DFT results

Calculations on Zn₃CdMg₂O₆ in #156 with HSE06 yield a calculated energy band gap of 3.0 eV.

Calculations on Fe2P-type Pt₂Ge with HISS yield a calculated energy band gap of 0.0 eV.

With HSE06+D3, we obtain for W₂HfO₈ in #164 a calculated energy band gap of 5.3 eV.

With HSE06, we obtain for alpha-TeO₂ a calculated energy band gap of 4.1 eV. Experimentally, it has an optical gap of 3.5 eV.

Calculations on RhNbZr₂ in #123 (on the lattice of Zr2NbAu) with HSE06 yield a calculated energy band gap of 0.0 eV.

With HSE06, we obtain for Al₄InSbAs₄ in #44 a calculated energy band gap of 1.7 eV.

Calculations on ScInN2 in Pmmn (at 2 GPa) with DD-RSH-CAM yield a calculated energy band gap of 2.9 eV.

Calculations on Bi₄Hg₃CdAs₄ in #156 with HSE06 yield a calculated energy band gap of 0.0 eV.

With HSE06, we obtain for ZnSbO₂I in #11 (remark: doubtful: it relaxed to a cell whose proportions differ from the given one's by over 8%) a calculated energy band gap of 2.8 eV.

With HSE06, we obtain for Cs3TaSeTe3 in R3m a calculated energy band gap of 2.4 eV.

With HSE12s, we obtain for ordered Mg₀.₅Cd₀.₅S in #122 a calculated energy band gap of 3.3 eV.

Calculations on Lu₄Ba₃O₉ in #155 (+1% biaxial strain in the (0001) plane) with r2SCAN+D3(BJ) yield a calculated energy band gap of 3.6 eV. Experiment gives unstrained Lu4Ba3O9 (R3) a band gap of 5.64 eV (powder, diffuse reflectance).

With HSE12s, we obtain for Ga₃AlNb₄Zr₄ in #38 a calculated energy band gap of 0.0 eV.

With B3PW91, we obtain for CdSiPSb in #24 a calculated energy band gap of 1.4 eV.

Calculations on V₂Te in #129 with r2SCAN+D3(BJ) yield a calculated energy band gap of 0.0 eV.

With HSE06, we obtain for CdMn₃Te₄ in #215 (remark: not the ground state) a calculated energy band gap of 1.5 eV.

Calculations on Be2SnGeP4 in I-4 (-1.5% biaxial strain in the (001) plane) with LAK yield a calculated energy band gap of 1.4 eV.

With HSE06, we obtain for ZnAu₃ in #221 a calculated energy band gap of 0.0 eV.

Calculations on Al₃Ga₂P₃Sb₂ in #160 with HSE06 yield a calculated energy band gap of 0.5 eV.

With HSE06, we obtain for ZnO in #156 (-1.2% biaxial strain in the (0001) plane) a calculated energy band gap of 2.4 eV. Measurements on unstrained ZnO (P63mc) find a band gap of 3.4 eV (298 K).

Calculations on AlTa₇ in #65 with HSE06 yield a calculated energy band gap of 0.0 eV.

With r²SCAN, we obtain for ZnNi₆W in #123 (+1% biaxial strain in the (001) plane) a calculated energy band gap of 0.0 eV.

With LDA, we obtain for TiSi₄C₅ in #119 a calculated energy band gap of 0.9 eV.

Calculations on SnZrVWS₈ in #2 with r²SCAN yield a calculated energy band gap of 0.0 eV.